Calculated properties

| Compound | Space group | System | Theory | Remark | Result | measured |
|---|---|---|---|---|---|---|
| Mg10InAs | Amm2, orthorhombic | - | DFT (r2SCAN) | - | density of states N(E) averaged over approximately EF ± 0.4 eV 0.364 states/eV per atom | - |
| Li2PdIn | F-43m, cubic | substitutional Pb impurity at the In site, 1 in 8 | DFT-PBEsol | - | ΔE_sub 0.16 eV | - |
| simple cubic Ge(111) | Pm-3m, cubic | 6.2 Å film | DFT-PBE | doubtful: this method may have relaxed the cell to another structure than the given one | vacuum work function 4.35 eV | Ge (Fd-3m): work function 4.8 eV (single crystal, (111) face, photoelectric) |
| Mg2Pb | Fm-3m | - | DFT (r2SCAN) | - | density of states N(E) averaged over approximately EF ± 0.4 eV 0.065 states/eV per atom | - |
| rutile SnO2(001) | P42/mnm, tetragonal | 6.4 Å film | DFT (LDA) | - | computed lowest direct band-gap energy E_dir 0.659 eV | SnO2 (P42/mnm): band gap 3.6 eV (n-type) |
| BaFe2S3 | Cmcm | - | DFT-PBE | doubtful | cell parameter a 8.752 angstrom; unit-cell edge length b 10.72 angstrom; lattice parameter c 5.166 angstrom; mass density 4.731 g cm⁻³; average nearest-neighbor distance ⟨dNN⟩ 2.344 angstrom; minimum nearest-neighbour distance 2.161 angstrom | a = 8.778, b = 11.233, c = 5.288 Å (orthorhombic two-leg ladder structure, single crystal, 300 K, single-crystal X-ray diffraction, on the paper's own axes) |
| Ta2NbC3 | P-3m1, trigonal | neutral N at an interstitial site, 24-atom cell | r²SCAN+SOC | - | density of states N(E) averaged over approximately EF ± 0.4 eV 0.299 states/eV per atom | - |
| FeCo2 | - | (0001)-oriented slab, about 12 Å thick ({111} on the underlying cubic axes) | RPBE | - | vacuum work function 4.77 eV | - |
| zinc-blende BP(110) | F-43m, cubic | 9.5 Å film | PET-OMAD-S (machine-learned potential) | - | surface energy γ 2.24 J m-2 | - |
| zinc-blende Si0.5Ge0.5 | F-43m, cubic | substitutional B impurity at the Si site, 1 in 16 | DFT (r2SCAN) | - | cell parameter a 5.496 angstrom; ⟨d⟩ from the doped site to its 4 NNs 2.133 angstrom; volumetric strain based on volume per atom -2.580 % | - |
| HfScZr2Cu4Si8 | I4mm, tetragonal | - | PET-MAD-S 1.6 (machine-learned potential) | - | G_VRH 84.70 GPa; Hill-averaged Young's modulus 205.8 GPa; highest zone-center phonon frequency of the computed cell 383.8 cm-1; mixing energy relative to HfZrCu2Si4 and ScZrCu2Si4 in the P4mm structure 1.848 meV/atom | - |
| LaI2 | I4/mmm, tetragonal | 2D sheet, 2 layers | PBE+D3(BJ) | - | vacuum work function 3.82 eV | - |
| griceite (LiF) | - | - | DFT (LDA) | - | average ε∞ 2.094; static refractive index n(0) averaged over directions 1.447; linear birefringence (e-ray index minus o-ray index) 0.000 | electronic permittivity 1.92 (rocksalt, long-wavelength electronic), refractive index 1.3943 (single crystal, at 589 nm) |
| CsCl-type CsI | Pm-3m | (110) surface, 9.9 Å film | revPBE+D3 | doubtful: it includes the strain energy of another functional's geometry | surface energy γ 0.25 J m-2 | - |
| Mg2SnGeO6 | R3 | neutral Ge vacancy, 40-atom cell, from the pure elements | DFT-PBEsol | doubtful: it includes the strain energy of another functional's geometry | ΔEf 11.33 eV | - |
| Li4Sc2BiSbS8 | P-1, triclinic | - | DFT-PBEsol | - | heat of formation -1.27 eV/atom | - |
| ZnV2O6 | C2 | neutral O vacancy (site 2 of 3), 36-atom cell | DFT-PBE | - | maximum host-atom displacement Δr_max 0.983 angstrom | - |
| GaAlO3 | R3c | (11-20) surface, 7.4 Å film | HSE06@PBE | - | computed lowest direct band-gap energy E_dir 3.795 eV | GaAlO3 (alloy, R-3c): band gap 6.45 eV (film, XPS energy-loss onset) |
| α-cristobalite GeO2 | - | substitutional F impurity at the O site, 1 in 16 | DFT (r2SCAN) | - | M_tot per cell 1 μ_B; largest single-site spin moment (m_max) 0.137 μ_B | - |
| Ta3CN2 | R32, rhombohedral | - | MACE-MPA-0 (machine-learned potential) | - | highest zone-center phonon frequency of the computed cell 477.4 cm-1; mixing energy relative to TaN and TaC in the P-6m2 structure 41.42 meV/atom | - |
| NiCu(100) | C2/m, monoclinic | 4.0 Å film | DFT-PBEsol | - | density of states N(E) averaged over approximately EF ± 0.2 eV 1.225 states/eV per atom; DOS spin polarization near EF -47.59 %; largest single-site spin moment (m_max) 0.287 μ_B | - |
| orthorhombic PtSi | - | - | PW91 | - | density of states N(E) averaged over approximately EF ± 0.2 eV 0.224 states/eV per atom | - |
| LaZnSbO(100) | P4/nmm, tetragonal | 8.4 Å film | DFT (r2SCAN) | - | surface energy γ 0.74 J m-2 | - |
| purple plague (AuAl2) | Fm-3m, cubic | (110) surface plane, 10.7 Å film | DFT-PBEsol | doubtful: it includes the strain energy of another functional's geometry | surface energy γ 1.33 J m-2 | - |